Benchmark for TbRu3B2 (P6/mmm)

Lattice constant c
- measured: 3.014 Å (hexagonal CeCo3B2 type)
- measured: 3.01 Å (hexagonal CeCo3B2 type)
- calculated, DFT-PBEsol: 2.983 Å

Lattice constant a
- measured: 5.485 Å (hexagonal CeCo3B2 type)
- measured: 5.495 Å (diffraction)
- calculated, DFT-PBEsol: 5.446 Å

Volume
- measured: 13.12 Å³/atom (diffraction)
- calculated, DFT (r2SCAN): 13.07 Å³/atom
- calculated, DFT-PBE: 13.26 Å³/atom